## α-titanium(III) oxide
r²SCAN+D3 results
volume per atom: 10 A^3/atom
observed: volume = 10.53 Å³/atom (diffraction)

## stephanite (Ag5SbS4)
r²SCAN+rVV10 results
volume per atom: 21 A^3/atom
observed: volume = 20.87 Å³/atom (diffraction)

## alpha-rhodium(III) oxide
revPBE+D3 results
volume per atom: 11 A^3/atom

## BaFeF4 [Cmc21]
DFT-r2SCAN results
volume per atom: 15 A^3/atom
observed: volume = 15.33 Å³/atom (diffraction)